Computed values

When diamond-cubic Ge (space group Fd-3m) is calculated with r²SCAN, the compression modulus is 71 GPa. When it is measured, the bulk modulus is 77 GPa (diamond cubic).
When the strontium zirconium ruthenium oxide Sr2ZrRuO6 (space group I4/m) (biaxial ε_∥ = +1.5%, (001) plane) is calculated with GGA-PBEsol, the magnetization M is 0.20 Bohr magnetons per atom.
When fcc Rh is calculated with CHGNet 0.3.0 (machine-learned potential), the compression modulus is 227 GPa. As measured, it has a bulk modulus of 280 GPa (fcc, 298 K, annealed).
We ran PET-OMat-S (machine-learned potential) on NbAs (space group I41md) and found that its C44 is 92.95 GPa, its polycrystalline Poisson's ratio ν (Hill average) is 0.272, its longitudinal wave velocity of the polycrystalline aggregate is 5.950 km/s, its transverse sound velocity v_t of the polycrystalline aggregate is 3.329 km/s and its Θ_D (elastic) is 421.9 K. Experimentally, it has a Debye temperature of 450 K (Weyl semimetal phase, single crystal, calorimetric, thermal relaxation calorimetry).
We ran GGA-PBE on B2NSb (space group P3m1) (biaxial ε_∥ = +2%, (0001) plane) and found that its DOS at the Fermi level is 0.233 states/eV per atom, its strain energy E_s is 7.057 meV per atom and its half-trace of the in-plane stress tensor (compression negative) is 4.674 GPa.
We ran GW (G0W0@LDA) on h-ScN (space group P6_3/mmc) and found that its theoretical minimum direct energy gap is 2.358 eV. In experiments on ScN (rock-salt, Fm-3m), the smallest direct gap is 2.1 eV.
We ran RPBE on WReSeTe3 (space group Pm) and found that its mean density of states in a window of roughly ±0.4 eV centred on E_F is 0.365 states/eV per atom.
When NaTlSb2Se4 (space group C2/m) (ε = +2% along [001], all other strain components zero) is calculated with SevenNet-0 (machine-learned potential), the strain energy E_s is 1.271 meV per atom and the tension-positive uniaxial stress is 0.727 GPa.
We ran GGA-PBEsol on intermetallic Li3Bi (space group P6_3/mmc) and found that its min. optical phonon freq. at Γ (imag. as negative) is 38.05 1/cm.
We ran GLLB-SC on 2H-AlN (+2.4% axial strain in the [11-20] direction) and found that its theoretical bandgap energy is 6.22 eV. In the lab, unstrained AlN (wurtzite, P63mc) shows a band gap of 6.2 eV (298 K).
When ordered HfSn0.5Si0.5O4 (space group Cmm2) is calculated with GGA-PBE, the electron effective mass is 0.44 m_0.
When TiNbAlC (space group P-6m2) is calculated with rev-vdW-DF2, the E_form is -0.71 eV atom⁻¹.
We ran AM05 on ordered AlAs0.75P0.25 (space group P3m1) and found that its electron effective mass is 0.36 m_0.
When intermetallic PdFe (space group Pm-3m) is calculated with GGA-PBEsol (remark: not the ground state), the E_form is 0.10 eV atom⁻¹.
When CsPbCl2I (space group Pmmm) is calculated with PET-MAD-S 1.6 (machine-learned potential), the E_form is -1.60 eV atom⁻¹.
We ran GGA-PBEsol on ZnSnAsSb (space group R3m) (-2% axial strain in the [1-100] direction) and found that its cell volume per atom is 27.5 A^3/atom.